At the r²SCAN+rVV10 level, CsTh2Se6 (Immm) shows a cell volume per atom of 31 Å³/atom.
According to r²SCAN, As3 Be2 Cs1 Mn2 (P4mm) has a cell volume per atom of 21 Å³/atom.
At the r²SCAN level, Cs2 Ni3 Sn7 (P6/mmm) shows a cell volume per atom of 31 Å³/atom.
At the r²SCAN+rVV10 level, TlMnCrO4 (P1) shows a cell volume per atom of 14 Å³/atom.
At the r²SCAN level, Li8Sr2Ga9 (R3) shows a cell volume per atom of 18 Å³/atom.
According to PBE, elemental tin (Sn) (P6$_{1}$22) has a cell volume per atom of 40 Å³/atom. In the lab, Sn (I41/amd) shows a volume of 27.05 Å³/atom (diffraction).
According to r²SCAN, Bi1 Fr1 O6 Ra1 Th1 (F$\bar{4}$3m) has a cell volume per atom of 18 Å³/atom.
At the r²SCAN+U+rVV10 level, rubidium tetrachloroferrate(III) (P2$_{1}$/m) shows a cell volume per atom of 29 Å³/atom. Measurements on RbFeCl4 (Pnma) find a volume of 31.08 Å³/atom (293 K, diffraction).